1. As2O2S (P21/c, #14): r²SCAN+rVV10 average volume per atom 19.0 Å^3/atom
2. LaOs3IrSb12 (R-3, #148): r2SCAN average volume per atom 24.1 Å^3/atom
3. LaZnO2F (Pnma, #62): HSE06 average volume per atom 13.2 Å^3/atom
4. Ca3Lu2Ta2Mo3O20 (P2/c, #13): HSE06 average volume per atom 12.6 Å^3/atom
5. Cu2MgIn2S5 (Cm, #8): r2SCAN average volume per atom 21.5 Å^3/atom
6. CuCdScO3 (R3m): r²SCAN+rVV10 average volume per atom 13.0 Å^3/atom
7. AsP7 (R3, #146): HSE06 average volume per atom 19.8 Å^3/atom
8. ThPtSi3 (I4mm, #107): r2SCAN average volume per atom 17.8 Å^3/atom
9. Rb2Ce2S5 (Cmce, #64): r²SCAN+rVV10 average volume per atom 26.3 Å^3/atom
10. NaF (P63/mmc, #194): r²SCANh average volume per atom 12.1 Å^3/atom; vs expt.: NaF (Fm-3m): volume = 12.49 Å³/atom (341 K, diffraction)
11. Li6WNiAs4 (I222): r²SCAN+rVV10 average volume per atom 16.9 Å^3/atom
12. WNiB (Pnma, #62): r2SCAN average volume per atom 10.2 Å^3/atom